DFT results

Formula & Space group & Functional & Average volume per atom [Å³/atom] & lab value \\
\hline
HfS$_2$ & Fd$\bar{3}$m & WC & 22.3 & - \\
Se$_4$VY & I4$_1$/a & DFT-PBEsol & 24.2 & - \\
I$_4$LiY & P2/m & rev-vdW-DF2 & 36.6 & - \\
Ag$_3$AsCa$_3$Sb$_2$ & P$\bar{6}$2m & DFT (r2SCAN) & 23.9 & - \\
CoNi$_2$Pt$_{12}$ & I4/m & SevenNet-l3i5 (machine-learned potential) & 14.8 & - \\
CaIrZn$_2$ & Cmcm & hybrid DFT (HSE06) & 19.7 & - \\
Ag$_2$Au$_6$InSb & C2 & DFT-PBEsol & 18.0 & - \\
ordered Mg$_{0.4}$Zn$_{0.6}$Se & I$\bar{4}$m2 & DFT (r2SCAN) & 24.1 & - \\
AuTlS2 & P4/mbm & hybrid DFT (HSE06) & 25.8 & - \\
AlGaPd & I4mm & r²SCAN+D3(BJ)-ATM & 14.8 & - \\
In$_2$SSe$_3$Zn & Cm & hybrid DFT (HSE06) & 26.8 & - \\
CoCu$_3$Ru$_3$ & Imm2 & PET-OMat-S (machine-learned potential) & 12.7 & - \\
CSScY & R3m & MACE-MPA-0 (machine-learned potential) & 17.1 & - \\
Cd$_2$HgMg$_2$Te$_5$ & Imm2 & hybrid DFT (HSE06) & 34.7 & - \\
Al$_6$Fe$_5$ & Immm & MACE-MPA-0 (machine-learned potential) & 12.6 & - \\
ILi$_2$O$_6$Y & R$\bar{3}$ & DFT-PBEsol & 11.5 & - \\
Au$_2$GaSn$_2$ & Cmc2$_1$ & DFT-PBEsol & 23.6 & - \\
Al$_5$Co$_2$Ta & I4/mmm & PET-OMat-S (machine-learned potential) & 13.9 & - \\
CLiN & Pnma & DFT-PBEsol & 17.6 & volume = 17.69 Å³/atom (diffraction) \\
AgAuBa$_2$Pb$_{12}$ & I4/mmm & DFT-PBEsol & 32.5 & - \\
AgCo$_3$Cu$_3$ & Cm & MACE-MPA-0 (machine-learned potential) & 12.5 & - \\
InAl2As2Sb & Cm & HSEsol & 26.0 & - \\
Sr2PdO4 & Pbam & DFT (r2SCAN) & 14.2 & - \\
Hf2TiSiC4 & P3m1 & DFT-PBEsol & 13.6 & - \\
AlGa$_3$N$_2$PSb & Imm2 & DFT-PBEsol & 16.8 & - \\
Sc3Pd2Zn & P4/mmm & PET-MAD-S 1.6 (machine-learned potential) & 18.1 & - \\
Ca$_4$CdCu$_3$O$_8$ & I4/mmm & DFT (r2SCAN) & 12.3 & - \\
Ca$_5$Li & P$\bar{1}$ & PET-OMat-S (machine-learned potential) & 39.0 & - \\
Ag3Cl5F & Imm2 & rev-vdW-DF2 & 23.5 & - \\
MgSc2Au4In & R-3m & PET-OMAD-S (machine-learned potential) & 18.3 & - \\
LaPS$_2$Y$_2$ & P1 & DFT (r2SCAN) & 23.3 & - \\
In$_2$Se & P6$_3$/mmc & PET-OMat-S (machine-learned potential) & 30.2 & - \\